InAlSb2 (R-3m) | MACE-MPA-0 (machine-learned potential) | volume 26 Å³/atom
TlAlF4 (P4/mmm) | RPBE | volume 16 Å³/atom; vs experiment: volume 13.87 Å³/atom (diffraction)
ZrS2 (No. 194) | PBE+D3(BJ) | volume 22 Å³/atom
WTiGe2 (No. 25), ε_[001] = -2.25%, uniaxial | DFT-r2SCAN | volume 16 Å³/atom
ZrTiCu2 (No. 99) | DFT-PBEsol | volume 15 Å³/atom
YLuTa2O8 (No. 3) | SevenNet-l3i5 (machine-learned potential) | volume 13 Å³/atom
YSc2N3 (No. 139), (001)-plane biaxial strain: +2.4% | LAK | volume 13 Å³/atom
BaSrHf2O6 (No. 25) | PET-OMAD-S (machine-learned potential) | volume 14 Å³/atom
Au2ZnSnS4 (No. 121) | DFT-PBEsol | volume 22 Å³/atom
Pb2ScNbO6 (Amm2) | DFT-PBEsol | volume 14 Å³/atom
MgZn2Se3 (No. 44) | WC | volume 24 Å³/atom
GeSi11 (No. 8), (001)-plane biaxial strain: +1.2% | DFT-PBE | volume 21 Å³/atom